RhCo in P-6m2 / PBEsol / lattice constant a 2.623 Å / lattice constant c 4.140 Å / density 10.89 g/cm³ / mean distance to the nearest neighbour 2.565 Å / shortest distance between two atoms 2.565 Å
Cd5SeTe4 in R3m, (010) surface, 4.6 Å film / SevenNet-0 (machine-learned potential) / surface energy 0.13 J/m2
BiSbI6 in R3, ultrathin sheet, 2 layers / PBE+D3 / electron affinity 3.93 eV
Cu2O in P42/nnm, substitutional P on the O site (PO), under +0.8% of biaxial strain in the (001) plane, 1 in 8 / PBEsol / calculated widest gap near the Fermi level 0.642 eV / calculated gap between filled and empty levels 0.000 eV [lab value: undoped Cu2O (Pn-3m): band gap 2.1 eV (direct)]
In3Se2S in Cm, ultrathin sheet, 2 layers / vdW-DF2 / electron affinity 4.75 eV
SnPbSi4C5Ge in Cm / PBE / density of states within about 0.4 eV of the Fermi level 0.059 states/eV per atom
Hf2ZrSnO8 in Cm / r2SCAN / bulk modulus 186 GPa
ordered Cs0.5Rb0.5SbO3 in Fm-3m, substitutional Tl on the Rb site (TlRb), 1 in 4 / PET-OMat-S (machine-learned potential) / substitution energy 1.64 eV
corundum-type In2O3, substitutional Sn on the In site (SnIn), 1 in 16 / WC (remark: doubtful: it includes the strain energy of another functional's geometry) / substitution energy 0.18 eV
ZnPtAs2 in R3m / PBE / density of states within about 0.2 eV of the Fermi level 0.533 states/eV per atom / mean Fermi velocity 5.668 10⁵ m/s
δ2-MoN, (10-10) facet, 10.0 Å film / PBEsol / mean distance to the nearest neighbour 2.112 Å / distance between the film's outermost nuclei 8.797 Å / shortest distance between two atoms 2.089 Å
ZrSnS4 in C2/m, sheet, 1 layer / HSEsol / ionization potential 7.22 eV
Hf2ZrTiO8 in I-4 / HSEsol / calculated band gap 5.01 eV
ScGaInAlO6 in Cm / MACE-MPA-0 (machine-learned potential) / bulk modulus 141 GPa
cubic ZnS, (110) facet, 9.6 Å film / RPBE / electron affinity 3.55 eV [lab value: electron affinity 3.8 eV ((110) face, photoemission ionisation energy minus band gap)]
ordered GaP0.5As0.25Sb0.25 in Amm2, substitutional Ge on the As site (GeAs), 1 in 4 / SevenNet-l3i5 (machine-learned potential) / substitution energy 0.65 eV